First-principles data

We ran LDA on B3 AlSb (using the GaSb cell parameters) and found that its ν (Hill average) is 0.277, its longitudinal wave speed cL in a polycrystal is 4.867 km s⁻¹, its transverse acoustic velocity vT in polycrystalline form is 2.704 km s⁻¹ and its θD from the mean sound velocity is 296.1 K. In the lab, unstrained AlSb (F-43m) shows a longitudinal speed of sound of 4.91 km/s, a transverse speed of sound of 2.84 km/s and a Debye temperature of 292 K. In the lab, unstrained AlSb (zincblende, F-43m) shows a Poisson's ratio of 0.33.

We ran GGA-PBE on double perovskite Ba₂LuNbO₆ and found that its ν (Hill average) is 0.244, its longitudinal wave speed cL in a polycrystal is 6.049 km s⁻¹, its transverse acoustic velocity vT in polycrystalline form is 3.519 km s⁻¹ and its θD from the mean sound velocity is 471.5 K.

We ran GGA-PBE on cubic WO₃ and found that its ν (Hill average) is 0.270, its longitudinal wave speed cL in a polycrystal is 7.653 km s⁻¹, its transverse acoustic velocity vT in polycrystalline form is 4.293 km s⁻¹ and its θD from the mean sound velocity is 588.9 K. Experimentally, WO3 (phase not stated) has a Debye temperature of 380 K (1 to 55 K, calorimetric, heat capacity).

We ran GGA-PBEsol on GeSiO₃ (space group Pm3̄m) and found that its ν (Hill average) is 0.254, its longitudinal wave speed cL in a polycrystal is 8.933 km s⁻¹, its transverse acoustic velocity vT in polycrystalline form is 5.129 km s⁻¹ and its θD from the mean sound velocity is 809.5 K.

When diamond cubic Si (space group Fd3̄m) is calculated with GGA-PBE, the ν (Hill average) is 0.216, the empirical Vickers hardness estimate is 9.395 GPa, the longitudinal wave speed cL in a polycrystal is 8.680 km s⁻¹, the transverse acoustic velocity vT in polycrystalline form is 5.223 km s⁻¹ and the θD from the mean sound velocity is 628.9 K. In the lab, it shows a Poisson's ratio of 0.279, a Knoop hardness of 1100 kgf/mm² (298 K), a longitudinal speed of sound of 9.05 km/s, a transverse speed of sound of 5.34 km/s and a Debye temperature of 650 K (diamond, 0 K).

When Hf₅SiN₈ (space group F4̄3m) is calculated with GGA-PBE, the ν (Hill average) is 0.294, the longitudinal wave speed cL in a polycrystal is 6.112 km s⁻¹, the transverse acoustic velocity vT in polycrystalline form is 3.304 km s⁻¹ and the θD from the mean sound velocity is 473.2 K.

When AuCu3-type ThSn₃ (space group Pm3̄m) is calculated with optB86b-vdW, the ν (Hill average) is 0.307, the longitudinal wave speed cL in a polycrystal is 3.562 km s⁻¹, the transverse acoustic velocity vT in polycrystalline form is 1.881 km s⁻¹ and the θD from the mean sound velocity is 210.2 K.

When rock-salt YSb (space group Fm3̄m) is calculated with LDA, the ν (Hill average) is 0.252, the longitudinal wave speed cL in a polycrystal is 4.431 km s⁻¹, the transverse acoustic velocity vT in polycrystalline form is 2.552 km s⁻¹ and the θD from the mean sound velocity is 278.6 K.

We ran LDA on zinc-blende InP (space group F4̄3m) and found that its ν (Hill average) is 0.293, its empirical Vickers hardness estimate is 5.118 GPa, its longitudinal wave speed cL in a polycrystal is 4.884 km s⁻¹, its transverse acoustic velocity vT in polycrystalline form is 2.641 km s⁻¹ and its θD from the mean sound velocity is 300.5 K. As measured, it has a Poisson's ratio of 0.292 (isotropic average of measured elastic constants), a microindentation hardness of 540 kgf/mm², a longitudinal speed of sound of 4.99 km/s, a transverse speed of sound of 3.103 km/s (zincblende, 300 K, one of two shear modes) and a Debye temperature of 321 K (zincblende, 0 K).

When rock-salt GaN is calculated with GGA-PBE, the ν (Hill average) is 0.224, the longitudinal wave speed cL in a polycrystal is 7.445 km s⁻¹, the transverse acoustic velocity vT in polycrystalline form is 4.442 km s⁻¹ and the θD from the mean sound velocity is 682.9 K. As measured, GaN (P63mc) has a Poisson's ratio of 0.18 (single crystal, 298 K), a longitudinal speed of sound of 7.8 km/s (from the single-crystal elastic constants), a transverse speed of sound of 4.44 km/s (from the single-crystal elastic constants) and a Debye temperature of 608 K.

When KAgGeF₆ (space group F4̄3m) is calculated with PBE+D3(BJ), the ν (Hill average) is 0.385, the longitudinal wave speed cL in a polycrystal is 3.869 km s⁻¹, the transverse acoustic velocity vT in polycrystalline form is 1.675 km s⁻¹ and the θD from the mean sound velocity is 217.5 K.

When CdSc₂O₄ (space group Fd3̄m) (using the CdIn₂O₄ cell parameters) is calculated with GGA-PBE, the ν (Hill average) is 0.256, the longitudinal wave speed cL in a polycrystal is 6.276 km s⁻¹, the transverse acoustic velocity vT in polycrystalline form is 3.593 km s⁻¹ and the θD from the mean sound velocity is 487.2 K.